DFT results

rVV10 run on monoclinic BaFSbTe2 (C2/m) finished: V/N = 32.1 Å3/atom
PET-OMat-S (machine-learned potential) run on trigonal Ge2IrNi3 (P3m1) finished: V/N = 12.8 Å3/atom
SOGGA11 run on trigonal CoNi2Si4W2 (P3m1) finished: V/N = 14.6 Å3/atom
MACE-MPA-0 (machine-learned potential) run on rhombohedral Al2NOScSi (R-3m) (remark: doubtful: it relaxed to a cell whose proportions differ from the given one's by over 8%) finished: V/N = 13.9 Å3/atom
DFT-PBEsol run on LaAuPb (P63mc) finished: V/N = 26.3 Å3/atom
PBE+U run on monoclinic Al2K2O7V2 (Cm) finished: V/N = 18.9 Å3/atom
PET-OMAD-S (machine-learned potential) run on Pb5C2Ge3 (R3m) finished: V/N = 26.0 Å3/atom
DFT-PBEsol run on NaMg2AlSeS3 (Cm), +2% biaxial strain in the (010) plane finished: V/N = 23.6 Å3/atom
rMS-RPBEl run on rhombohedral BaH3In3Ra2Si3 (R3) finished: V/N = 24.7 Å3/atom
MACE-MPA-0 (machine-learned potential) run on cubic Ba2FeO6Pt (Fm-3m), (110) biaxial strain, ε = +0.8% finished: V/N = 13.6 Å3/atom
DFT-HSE06 run on tetragonal CuInSiTe4 (I-4) finished: V/N = 31.8 Å3/atom
SCAN run on cubic FTl (Fm-3m) finished: V/N = 21.2 Å3/atom; vs measured: FTl (Pma2): volume 21.63 Å³/atom (diffraction)